We ran DFT (LDA) on Cs3TaNb2O9 in P4mm, No. 99 and found that its mean atomic volume is 16.9 Å³/atom. We ran DFT (PBEsol) on Mg2Bi in P6/mmm and found that its average Fermi velocity is 9.372 10⁵ m/s. We ran hybrid DFT (HSE06) on a sheet of CaMg2Br6 and found that its calculated E_gap is 5.89 eV. We ran DFT (PBEsol) on zincblende titanium(IV) carbide in F-43m, No. 216 and found that its compression modulus is 173 GPa. When TiC (NaCl structure, Fm-3m) is measured, the bulk modulus is 242 GPa (from elastic constants). When Hf2TiNbSi4 in Pmmm, No. 47 is calculated with MACE-MPA-0 (machine-learned potential), the mean atomic volume is 16.5 Å³/atom. We ran DFT (PBE) on ZrTaSi2 in Pmmm, No. 47 and found that its maximum distance from Ta to its first-shell neighbors is 2.669 angstrom. We ran SevenNet-l3i5 (machine-learned potential) on Cu2InGaO4 in P-3m1, No. 164 and found that its C44 is 26.78 GPa. We ran PET-OMat-S (machine-learned potential) on GaAlAs2 in P3m1, No. 156 (+1.5% biaxial strain in the (0001) plane) and found that its mean atomic volume is 24.2 Å³/atom. When CuAlCr4S8 in F-43m, No. 216 is calculated with DFT (PBEsol), the magnetic moment is 0.85 μB per atom. We ran PET-OMat-S (machine-learned potential) on Sc3InN4 in C2/m, No. 12 (+1.5% uniaxial strain along [001]) and found that its mean atomic volume is 12.0 Å³/atom. We ran DFT (PBE) on BaSr2MgGe2O8 in P-3m1, No. 164 and found that its conduction-band effective mass is 0.38 m_e. We ran DFT (PBE) on 2H-gallium monoarsenide (-3% biaxial strain in the (0001) plane) (remark: without LO-TO splitting) and found that its highest optical phonon frequency at Γ is 271 cm⁻¹. Measurements on GaAs (P63mc) find a highest zone-centre phonon of 267 cm⁻¹ (nanostructure, Raman scattering at room temperature). When a sheet of GaS (+0.8% uniaxial strain in its plane, at right angles to a shortest lattice vector) is calculated with HSE06@PBE, the VBM depth below vacuum is 6.75 eV. We ran DFT (PBEsol) on FePt4Co3 in P-4m2, No. 115 (+0.75% biaxial strain in the (001) plane) and found that its density of states within about 0.2 eV of the Fermi energy is 1.126 states/eV per atom, its spin polarization near the Fermi level is -47.64 %, its highest spin moment of any atom is 2.765 μ_B, its strain energy per atom is 1.566 meV per atom and its mean in-plane stress (negative in compression) is 2.367 GPa. We ran revPBE on B3 hafnium(III) nitride and found that its density of states within about 0.2 eV of the Fermi energy is 0.312 states/eV per atom and its average Fermi velocity is 7.540 10⁵ m/s. We ran SevenNet-l3i5 (machine-learned potential) on Mn6SnGe in P4/mmm, No. 123 (+1.5% uniaxial strain along [100], other dimensions held) (remark: not the ground state) and found that its strain energy per atom is 1.684 meV per atom and its uniaxial stress (+ tensile, − compressive) is 2.582 GPa. We ran DFT (r2SCAN) on NbRu2IrO8 in Imm2, No. 44 (at 10 GPa) (remark: doubtful) and found that its shortest bond length from Ir to its first coordination sphere is 1.955 angstrom. We ran SevenNet-l3i5 (machine-learned potential) on Sr2ZrHfO6 in I4/m, No. 87 and found that its lowest optical-branch frequency at the BZ center (negative for an imaginary mode) is -89.35 cm⁻¹. When Nb3CN in R3m, No. 160 (on the lattice of Zr3CN) is calculated with DFT (PBEsol), the avg. NN distance rNN is 2.242 angstrom and the average distance from the Nb site to its first coordination shell is 2.280 angstrom. When La2FeAlO6 in Fm-3m, No. 225 (at 5 GPa) is calculated with hybrid DFT (HSE06) (remark: doubtful: the step to a band edge, which was taken from another method's bands, may not hold here), the calculated E_gap is 0.39 eV. When Sr2OCl2 in Cmmm (at 3 GPa) is calculated with HSE06@PBE, the calculated E_gap is 5.02 eV. When KLa2TaO6 in P4mm, No. 99 is calculated with RPBE, the mean atomic volume is 16.1 Å³/atom. We ran DFT (PBEsol) on PdPtNi2 in Cmmm, No. 65 (on the lattice of FePtNi2) and found that its density of states within about 0.2 eV of the Fermi energy is 1.537 states/eV per atom, its average Fermi velocity is 2.664 10⁵ m/s, its spin polarization near the Fermi level is -53.05 %, its highest spin moment of any atom is 0.650 μ_B, its intraband plasma frequency ωp (isotropic average) is 6.717 eV and its direction-averaged resistivity scaling figure of merit (ρ0λ) is 4.747 10⁻¹⁶ Ω m². We ran r2SCAN+D3(BJ) on SnPtTe4 in P3m1 and found that its mean atomic volume is 28.6 Å³/atom. We ran DFT (PBE) on Zn2SbI in P-6m2 (at 0.5 GPa) and found that its mean atomic volume is 26.1 Å³/atom. We ran MACE-MPA-0 (machine-learned potential) on Ag4TiS4 in I-42m, No. 121 and found that its lowest optical-branch frequency at the BZ center (negative for an imaginary mode) is 23.65 cm⁻¹. We ran LDA (VWN)+U on CdNiO2 in R-3m, No. 166 (+2.4% biaxial strain in the (0001) plane, other dimensions held) and found that its highest spin moment of any atom is 1.765 μ_B. We ran DFT (PBEsol) on HfZr2Ti2N5 in R-3m, No. 166 (-0.8% biaxial strain in the (0001) plane) and found that its density of states within about 0.2 eV of the Fermi energy is 0.371 states/eV per atom, its strain energy per atom is 2.223 meV per atom and its mean in-plane stress (negative in compression) is -4.095 GPa. When a sheet of SnTe2 is calculated with PET-OMAD-S (machine-learned potential) (remark: without LO-TO splitting), the highest optical phonon frequency at Γ is 174 cm⁻¹. When Sn2N2S in P63/mmc is calculated with DFT (PBE), the formation energy from the elements is 0.26 eV atom⁻¹. When rutile germanium(IV) oxide in P42/mnm, No. 136 (+1.5% biaxial strain in the (001) plane) is calculated with DFT (PBE), the lowest optical-branch frequency at the BZ center (negative for an imaginary mode) is 156.7 cm⁻¹. We ran SevenNet-0 (machine-learned potential) on ScBa2Cu3O7 in Pmmm, No. 47 and found that its arithmetic mean of the Voigt and Reuss shear moduli is 45.52 GPa, its Hill-averaged Young's modulus is 118.9 GPa, its ν_VRH is 0.305, its isotropic aggregate VP is 5.213 km/s, its aggregate shear-wave velocity VS is 2.759 km/s and its Debye temperature ΘD from the average sound velocity is 387.6 K.